- cubic perovskite CuLaO<sub>3</sub>: r2SCAN+SOC mean atomic volume 11 Å³/atom [measured: CuLaO3 (P4/mmm): volume = 11.59 Å³/atom (diffraction)]
- SbS (P-3m1, #164), (0001) in-plane biaxial strain of -1%: rVV10 mean atomic volume 26 Å³/atom
- NbHf<sub>4</sub>S<sub>8</sub>Te<sub>2</sub> (P3m1, #156), +2% strain applied along the [11-20] axis: r2SCAN+rVV10 mean atomic volume 24 Å³/atom
- Hg<sub>2</sub>SiS<sub>4</sub> (I-42m, #121): MACE-MPA-0 (machine-learned potential) min. optical phonon freq. at Γ (imag. as negative) 16.56 cm⁻¹
- TlPd<sub>2</sub>Pt (P4/mmm, #123): MS2 DOS within ~0.2 eV of E<sub>F</sub> 0.855 states/eV per atom, average v<sub>F</sub> 3.354 10⁵ m/s
- CoCdCsH<sub>6</sub> (P312, #149), external pressure of 3 GPa: PBEsol electron effective mass m* 0.90 m_e
- C<sub>26</sub>H<sub>8</sub>Cl<sub>2</sub>F<sub>14</sub>N<sub>2</sub>O<sub>4</sub> (P-1, #2): SevenNet-l3i5+D3(BJ) (machine-learned potential) enthalpy of formation -0.7 eV per atom
- ScSb3Se6 (R-3m), -1% biaxial strain in the (0001) plane: r2SCAN+rVV10 (remark: doubtful: the gap is so narrow that the bands may be crossed or inverted) calculated E<sub>gap</sub> 0.1 eV
- NiFe<sub>3</sub> (P6<sub>3</sub>/mmc, #194), external pressure of 8 GPa: LDA calculated E<sub>gap</sub> 0.0 eV
- TaW<sub>5</sub> (P4/mmm, #123), (001) in-plane biaxial strain of +1%: EAM (force field) energy relative to the unstrained structure 4.853 meV per atom, average of the two in-plane principal stresses (tension taken as positive) 4.783 GPa
- TiCo4Cu (F-43m), on the lattice of TiCo4Pt: r2SCAN (remark: doubtful) total magnetic moment per atom 1.0 μ_B/atom
- Rb<sub>3</sub>SbO<sub>4</sub> (Imm2, #44), same cell size and shape as Cs<sub>3</sub>SbO<sub>4</sub>: r2SCAN hole eff. mass (directional harmonic avg.) 4.213 m_e